Simulation summary

DFT (r2SCAN) gives RhIrCu2 (P4/nmm, #129) a computed band gap of 0.00 eV. hybrid DFT (HSE06) gives titanium disilicide (I41/amd, #141) a computed band gap of 0.00 eV. In experiments on TiSi2 (Fddd), the band gap is 0 eV (a metal, no gap). DFT (r2SCAN) gives HgBe4Te5 (C2, #5) a volume of 24.8 Å³/atom. r²SCAN+rVV10 gives Sr2YBiO6 (P21/c) a density of 6.43 g/cm³, an energy above competing phases of -52 meV/atom and a cohesive energy of 5.53 eV/atom. r²SCAN+rVV10 predicts that Ca4As2O (Pnma, #62) has a magnetic moment of 0.00 μB/atom. an optimally tuned hybrid (PBE-based, with a spin-orbit correction) predicts that MoPoO5 (P21/c, #14) has a computed excess of the least direct gap over the band gap, by the optimally tuned hybrid of 0.24 eV. DFT (r2SCAN) predicts that LiBaCuSiTe4(1 1 0) (I-4, #82) has a surface energy of 0.36 J/m2. DFT (r2SCAN) predicts that Lu3Al3V2O12 (Ia-3d) has a formation energy of -3.37 eV/atom. r²SCAN+rVV10 gives Bi7Se11 (R-3m) a density of 7.40 g/cm³, an energy above competing phases of 40 meV/atom, a cohesive energy of 3.03 eV/atom and a states at Fermi level of 0.25 per eV per atom. r²SCAN+rVV10 gives Cd4ZnBe3S8(1 0 0) (P1, #1) a surface energy of 0.59 J/m2. DFT (r2SCAN) gives dimagnesium tricarbide (Pnnm, #58) a magnetic moment of 0.00 μB/atom. DFT (r2SCAN) gives Zr2NiRuSi2 (Pmc21) a formation energy of -0.92 eV/atom. DFT (r2SCAN) gives MgTi36InSi16N18 (Pm, #6) a bulk modulus of 187 GPa. r²SCAN+rVV10 predicts that LiRh4In5(0 1 0) (Cmmm, #65) has a work function of 4.38 eV. DFT (r2SCAN) gives SrSc2Hf2N5 (C2/m) a formation energy of -1.86 eV/atom. hybrid DFT (HSE06) gives Zr3Te8O22 (P-1) a computed least direct gap of 3.03 eV and a computed band gap with spin-orbit coupling of 2.85 eV. DFT (r2SCAN) predicts that TlBiMoO5 (P-1) has a computed band gap of 2.99 eV. DFT (r2SCAN) predicts that Hf29TiO32N18 (Cm, #8) has a volume of 13.8 Å³/atom. DFT (r2SCAN) predicts that W6Al4Ge3Si4 (I4/mmm, #139) has a density of 10.40 g/cm³, an energy above competing phases of 79 meV/atom, a cohesive energy of 5.54 eV/atom and a states at Fermi level of 0.40 per eV per atom. DFT (r2SCAN) gives Mg17Hg12 (I-43m, #217) a magnetic moment of 0.00 μB/atom. DFT (r2SCAN) gives ScHf(0001) (P-6m2, #187) a surface energy of 1.71 J/m2. DFT (r2SCAN) gives Sc3MgB4F (P3m1, #156) a bulk modulus of 117 GPa. r²SCAN+rVV10 gives NaTi3Sb5 (P6/mmm, #191) a volume of 26.7 Å³/atom. DFT (r2SCAN) gives Pt2GaSi3 (R3m, #160) a shear modulus of 36 GPa and a Young's modulus of 102 GPa. r²SCAN+rVV10 gives Al15GeTe8S16 (Cm, #8) a bulk modulus of 32 GPa. DFT (r2SCAN) predicts that a H interstitial (H_i) in W35C36 (Cm, #8) has a binding energy of one added H atom of 1.12 eV, a volume that one added H atom takes up of 0.6 Å³ and a change of the cell's net moment with one H atom added of 0.00 μB. r²SCAN, against HSE06's band edges predicts that interstitial F in MgAs2O6 (P-31m) has a defect's donor level, below the conduction-band bottom of 2.46 eV, a defect's acceptor level, above the valence-band top of 2.83 eV and a defect's deepest level, from the nearer band edge of 2.46 eV. r²SCAN+rVV10 predicts that Mo3Ga3Si2As (C2, #5) has a density of 8.05 g/cm³, an energy above competing phases of 94 meV/atom, a cohesive energy of 4.69 eV/atom and a states at Fermi level of 0.48 per eV per atom. r²SCAN+rVV10 gives CsKAgSeCl (Cmc21, #36) a density of 4.09 g/cm³, an energy above competing phases of 35 meV/atom and a cohesive energy of 3.15 eV/atom. DFT (r2SCAN) predicts that In2AlN3 (Cmc21, #36) has an electronic permittivity by r2SCAN of 6.05. DFT (r2SCAN) gives PbLa2O4(01-18) (R-3m, #166) an ionization potential of 4.63 eV. r²SCAN+rVV10 gives Ca2Mg4AsP3 (P-3m1, #164) a density of 2.63 g/cm³, an energy above competing phases of 3 meV/atom and a cohesive energy of 3.68 eV/atom.